First-principles data

DFT-PBE predicts that antifluorite Li2Te in Fm-3m (remark: without LO-TO splitting) has a highest optical phonon frequency at Γ of 294 cm^-1.
GFN1-xTB (tight binding) gives Ge3Si7 in Imm2, no. 44 (remark: without LO-TO splitting) a highest optical phonon frequency at Γ of 434 cm^-1. Experimentally, Ge3Si7 (alloy, Fd-3m) has a highest zone-centre phonon of 499 cm⁻¹ (film, Raman).